According to PBE+U, ZrNF (F4̄3m, #216) has an average volume per atom of 11.8 Å³/atom.
According to rSCAN, β-Zr (at 1.5 gigapascals) has an average volume per atom of 22.4 Å³/atom. As measured, Zr (Im-3m) at ambient pressure has a volume of 23.72 Å³/atom (diffraction).